{"formula": "beryllium nitride", "sg": "R3m, no. 160", "xc": "r2SCAN+rVV10", "volume per atom [A^3/atom]": 7, "experiment": "Be3N2 (Ia-3): volume = 6.75 Å³/atom (diffraction)"}
{"formula": "BaB6O4N4", "sg": "C2/c", "xc": "HSE", "volume per atom [A^3/atom]": 12}
{"formula": "Ba2BiHgO6 (barium bismuth mercury oxide)", "sg": "R-3, no. 148", "xc": "r²SCAN", "volume per atom [A^3/atom]": 16}
{"formula": "InMoTe3 (indium molybdenum telluride)", "sg": "Pm, no. 6", "xc": "r2SCAN+rVV10", "volume per atom [A^3/atom]": 32}
{"formula": "molybdenum trifluoride", "sg": "P6_322, no. 182", "xc": "r2SCAN+U", "volume per atom [A^3/atom]": 14, "experiment": "MoF3 (Pm-3m): volume = 14.81 Å³/atom (diffraction)"}
{"formula": "YThN2 (yttrium thorium nitride)", "sg": "I4_1/amd, no. 141", "xc": "r2SCAN+rVV10", "volume per atom [A^3/atom]": 16}
{"formula": "intermetallic La2YMg2", "sg": "I4/mmm, no. 139", "xc": "r²SCAN", "volume per atom [A^3/atom]": 31}
{"formula": "In4Ge4Si4AsP3", "sg": "P2_1, no. 4", "xc": "r2SCAN+rVV10", "volume per atom [A^3/atom]": 23}
{"formula": "tantalum oxytribromide", "sg": "C2/m, no. 12", "xc": "r²SCAN", "volume per atom [A^3/atom]": 28}
{"formula": "Li2AlC", "sg": "R3m", "xc": "r²SCAN", "volume per atom [A^3/atom]": 16}
{"formula": "SrCu10O6 (strontium copper oxide)", "sg": "P2_1/c, no. 14", "xc": "r2SCAN+U", "volume per atom [A^3/atom]": 14}
{"formula": "MgAl2Si3O10", "sg": "P-1", "xc": "r²SCAN", "volume per atom [A^3/atom]": 9}
{"formula": "Zn(OH)2·H2O", "sg": "Cc", "xc": "r²SCAN", "volume per atom [A^3/atom]": 9}
{"formula": "CsTaW6SbO24(NO2)", "sg": "P1, no. 1", "xc": "r2SCAN+U", "volume per atom [A^3/atom]": 15}
{"formula": "lead metatantalate", "sg": "C2/c, no. 15", "xc": "r²SCAN", "volume per atom [A^3/atom]": 13}
{"formula": "Yb2GaSi (ytterbium gallium silicide)", "sg": "Amm2, no. 38", "xc": "GGA-PBEsol", "volume per atom [A^3/atom]": 22}